Computed values

With DFT (r2SCAN), we obtain for EuB2OF6 (P1) a volume of 11 Å³ per atom.
With r2SCAN+U, we obtain for SrFeGe2O6 (C2/c, monoclinic) a calculated E_gap of 1.6 eV.
With r2SCAN+U, we obtain for MgNiO(OH)F (P3m1, trigonal) a mass per unit volume of 3.87 g/cm3 and an E_hull (compound itself excluded from the hull) of 31 meV per atom.
With r2SCAN+rVV10, we obtain for the rubidium thallium sulfide RbTl5S3 (Cm, monoclinic) a volume of 30 Å³ per atom.
Calculations on the rubidium manganese oxide RbMn3O6 (C2/c, monoclinic) with r2SCAN+rVV10 (remark: the magnetic order is undecided) yield a maximum local moment m_max of 3.14 Bohr magnetons, a saturation magnetization of 0.16 T and a ferromagnetic stabilization energy relative to the lowest competing magnetic order of -41 meV per magnetic atom.
With DFT (r2SCAN), we obtain for intermetallic CaNi2Al3 (P6/mmm, hexagonal) a bulk modulus K of 103 GPa.
Calculations on AlB2-type TiB2 (P6/mmm) with DFT (r2SCAN) yield a calculated E_gap of 0.0 eV. When TiB2 (P6/mmm) is measured, the band gap is 0 eV (a metal, no gap).
With DFT (r2SCAN), we obtain for the strontium iridium tin carbide Sr2Ir2SnC (Immm, orthorhombic) an enthalpy of formation of -0.6 eV atom⁻¹.
With DFT (r2SCAN), we obtain for Si3CON2 (Pmc2_1, orthorhombic) a mass per unit volume of 3.08 g/cm3, an E_hull (compound itself excluded from the hull) of 129 meV per atom and an E_coh of 6.13 eV atom⁻¹.
With DFT (r2SCAN), we obtain for the manganese cobalt iridium antimonide Mn2Co2IrSb (P-3m1, trigonal) a mass per unit volume of 10.96 g/cm3, an E_coh of 4.48 eV atom⁻¹ and a DOS(EF) of 0.262 per eV per atom.
With r2SCAN+U+rVV10, we obtain for the chromium ruthenium bromide CrRuBr6 (P2/c, monoclinic) a volume of 27 Å³ per atom.
With r2SCAN+U, we obtain for the barium iron osmium oxide Ba2FeOsO6 (Fm-3m, cubic) a mass per unit volume of 7.87 g/cm3.
With DFT (r2SCAN), we obtain for the sodium bismuth oxide Na3BiO4 (P2/c, monoclinic) a shear modulus of 45.1 GPa and a modulus of elasticity of 111 GPa.
Calculations on the cerium cobalt nickel silicide CeCo2Ni2Si (Amm2, orthorhombic) with DFT (r2SCAN) yield a volume of 14 Å³ per atom.
With DFT (r2SCAN), we obtain for Cu2SiS3 (Imm2, orthorhombic) an enthalpy of formation of -0.5 eV atom⁻¹.
With DFT (PBE), we obtain for the cesium barium copper fluoride Cs2Ba2Cu3F12 (C2/m, monoclinic) an enthalpy of formation of -2.5 eV atom⁻¹.
Calculations on Sr2Sb2O2Se3 (C2/m, monoclinic) with DFT (r2SCAN) yield a mass per unit volume of 5.30 g/cm3, an E_hull (compound itself excluded from the hull) of -18 meV per atom and an E_coh of 4.11 eV atom⁻¹.
With an optimally tuned hybrid with spin-orbit coupling, we obtain for the gallium aluminum oxide GaAlO3 (R-3, rhombohedral) a calculated E_gap of 7.2 eV. Experimentally, GaAlO3 (alloy, R-3c) has a band gap of 6.45 eV (film, XPS energy-loss onset).
Calculations on the cadmium telluride CdTe (P-3m1, trigonal) with DFT (PBE) yield a volume of 37 Å³ per atom. In experiments on CdTe (F-43m), the volume is 34.01 Å³/atom (diffraction).
With r2SCAN+U, we obtain for the manganese vanadium oxide MnV2O6 (P4_2/mnm, tetragonal) an enthalpy of formation of -2.3 eV atom⁻¹. In the lab, MnV2O6 (C2/m) shows a formation enthalpy of -477.9 kcal/mol (298 K, calorimetry).
Calculations on chalcopyrite CuGaTe2 (I-42d) with DFT (PBE) yield a calculated min. direct gap of 0.17 eV. Experimentally, it has a band gap of 1.23 eV (chalcopyrite).
Calculations on Ba3Sn2O4Te3 (R3m, rhombohedral) with r2SCAN+rVV10 yield a volume of 27 Å³ per atom.
With r2SCAN+D4, we obtain for Li2YBiI6 (P21/m) an enthalpy of formation of -1.2 eV atom⁻¹.
With r2SCANh, we obtain for ZnB2S4 (I-4, tetragonal) a volume of 16 Å³ per atom.